Simulation summary

Within PBEsol, the (100) surface of TiGeSi [Fdd2] (4.9 Å film) is found to have a work function of 4.74 eV.
A (001)-oriented surface of Zn₂PdPt [No. 63] (8.1 Å thick film) was studied in PBE, where its work function equals 4.54 eV.
A two-dimensional structure of Janus PtSSe (4L) was studied in PBE (remark: doubtful), where its work function equals 5.62 eV.
Within r2SCAN, Ge-site Ga in a sheet of GeTe (12.5% Ga doping) (remark: doubtful) is found to have a work function of 4.17 eV.
Within r2SCAN, a (111) film of MnPt3 (about 9 Å thick) is found to have a work function of 5.15 eV.
Within rev-vdW-DF2, a two-dimensional structure of Ti₂Te₂P [No. 166] (3L) is found to have a work function of 5.14 eV.
A (101̄0) thin film of InP (~10 Å thick, outermost P replaced by N) was studied in PBE, where its work function equals 4.59 eV.
Within PBE, S-site Sb (site 1 of 2) in a sheet of ordered GeS₀.₅Se₀.₅ (25% Sb doping) is found to have a work function of 4.33 eV.
The (001) surface of WMo2Si6 [C222] (13.2 Å film) was studied in PBE, where its work function equals 4.21 eV.
Within PBE, a (010)-oriented surface of MnV₃ [No. 65] (6.4 Å thick film) (remark: doubtful) is found to have a work function of 4.80 eV.
A (010)-oriented surface of GaIn₂N₂As [No. 44] (7.5 Å thick film) was studied in r2SCAN, where its work function equals 4.16 eV.
A (100)-oriented surface of ordered NiGe₀.₅Si₀.₅ [No. 4] (4.6 Å thick film) was studied in PBE, where its work function equals 4.56 eV.
In experiments on the (11-20) surface of ScB2 (P6/mmm), the work function is 5 eV (single crystal, (11-20) face, synchrotron X-ray photoemission). Within AM05, a (112̄0)-oriented surface of AlB2-type ScB₂ [No. 191] (7.8 Å thick film) is found to have a work function of 3.44 eV.
Within PBEsol, a (010)-oriented surface of orthorhombic PdGe (5.3 Å thick film) is found to have a work function of 4.57 eV.
The (100) surface of IrCoSi2 [P21] (9.1 Å film) was studied in RPBE, where its work function equals 4.67 eV.
When Al3Ta (phase not stated) is measured, the work function is 3 eV (1500 K, approximate). Within LDA, a (100)-oriented surface of D022 Al₃Ta (7.7 Å thick film) is found to have a work function of 4.56 eV.